Calculated properties

Within DFT-PBEsol, CeRu2P2 (space group I4/mmm) is found to have a lattice parameter a of 4.025 Å, a length of lattice vector c of 9.651 Å, a density ρ of 8.586 g/cm^3 and a mean nearest-neighbour (NN) spacing of 2.498 Å. Experiment gives CeRu2P2 (I4/mmm) a = 4.042, c = 10.134 Å.

Within DFT-PBEsol, Nb4CrCuB4 (space group P4/m) is found to have a bulk elastic modulus of 265 GPa.

TaNbPt intermetallic (space group Fmmm, no. 69) was studied in DFT-PBEsol, where its average volume per atom equals 17.3 A^3/atom.

ordered Al₀.₅Ga₀.₅N (space group P3m1, no. 156) (+2.4% uniaxial deformation along [0001], cell otherwise fixed) was studied in SCAN, where its hole effective mass m_h* harmonically averaged over directions equals 0.576 m₀, its elastic strain energy equals 7.884 meV/atom and its uniaxial stress σ (positive in tension) equals 9.857 GPa.

Within DFT-HSE06, the sodium silver iodide NaAgI₆ (space group P1̄, no. 2) is found to have a Debye temperature from elastic wave velocities of 78.35 K.

Within DFT-r2SCAN, Al1 As2 In5 P4 (space group P3m1, no. 156) (under biaxial strain of +1% in the (112̄0) plane) is found to have an elastic strain energy of 2.144 meV/atom and a mean in-plane normal stress in the tension-positive convention of 1.325 GPa.

Within B1WC, Ga3Al2P2Sb3 (space group I-4m2) (+1.5% shear strain between [110] and [001]) is found to have a calculated band gap of 0.99 eV.

GeH3BCl5NSi (space group P21/m) (at 1 GPa) was studied in HSE06+D3, where its calculated smallest direct gap equals 6.454 eV.